DFT results

compound	symmetry	case	functional	remark	result	observed
Ba₂TlIO₆	No. 148	-	HSE06	-	electron effective mass 0.57 m_0	-
LaAgCdSb₂	No. 156	-	SevenNet-0 (machine-learned potential)	-	mean atomic volume 29.0 Å^3/atom	-
zinc-blende aluminum antimonide	-	-2.4% biaxial strain in the (001) plane	HSE06	without LO-TO splitting	ω_max(Γ) 332 cm^-1	unstrained AlSb (F-43m): highest zone-centre phonon 319 cm⁻¹ (infrared reststrahlen reflectivity)
GaB₂N₂P	No. 119	-	HSE06@PBE	-	theoretical bandgap energy 1.82 eV	-
Zn2Al	Cmmm	-	vdW-DF-C09	-	N(E) within ~0.2 eV of E_F 0.287 states/eV per atom	-
Mg₃W₂N₆	No. 139	-	SevenNet-l3i5 (machine-learned potential)	-	E_form -0.51 eV per atom	-
ordered Hf₀.₅Ti₁.₅Al	No. 164	-	PBEsol	-	bulk modulus B_0 120 GPa	-
zinc tin antimonide	No. 160	-	PBEsol	-	mean atomic volume 30.9 Å^3/atom	-
MgSnSe2	P-3m1	-	PBEsol	-	E_form -0.77 eV per atom	-
B₄PAsSb₂	No. 25	-	r2SCAN	-	electron effective mass 0.33 m_0	-
MgPb₂S₂Se	No. 71	-	SevenNet-l3i5 (machine-learned potential)	-	Hill shear modulus 19.25 GPa; modulus of elasticity (Hill average) 51.91 GPa; ν (Hill average) 0.348; polycrystalline longitudinal elastic wave velocity v_l 3.576 km/s; transverse acoustic velocity v_T in polycrystalline form 1.726 km/s; Θ_D (elastic) 197.8 K	-
Zn₅Ge	No. 12	on the lattice of Pd5Ge	optB88-vdW	-	N(E) within ~0.2 eV of E_F 0.313 states/eV per atom	-